Measurements on GaSb (F-43m) find a density of 5.62 g/cm³ (zincblende) and a = 6.094 Å (cubic, 298 K). With r²SCAN, we obtain for zinc-blende GaSb (#216) a density ρ of 5.516 g/cm^3, a ⟨dNN⟩ of 2.655 Å, an a of 6.132 Å and an average distance between Sb and its 4 nearest neighbours of 2.655 Å.
Calculations on HfTe (#109) (sheared by +6.75% between the [110] and [001] axes) with LDA+SOC yield a lowest ω_opt(Γ) (< 0 if imaginary) of 96.39 cm-1.
With PET-OMat-S+D3(BJ) (machine-learned potential), we obtain for Li3ClI2 (#44) ((001)-plane biaxial strain: -1.5%) a cell volume per atom of 26 A^3/atom.
Calculations on YPd2Al3 (P6/mmm) with PBEsol yield a formation energy from the elements of -0.9 eV atom⁻¹.
Calculations on Cu4As (#87) with SOGGA11 yield a lowest ω_opt(Γ) (< 0 if imaginary) of 106.7 cm-1.
In experiments on unstrained TeO3 (R-3c), the volume is 11.35 Å³/atom (diffraction). With r²SCAN, we obtain for β-TeO3 (+1% uniaxial deformation along [0001]) a cell volume per atom of 12 A^3/atom.
Calculations on MgS (#160) with HISS yield a calculated energy gap of 5.1 eV.
With SOGGA11, we obtain for SrGeF (#166) (remark: doubtful: it relaxed to a cell whose proportions differ from the given one's by over 8%) a formation energy from the elements of -2.1 eV atom⁻¹.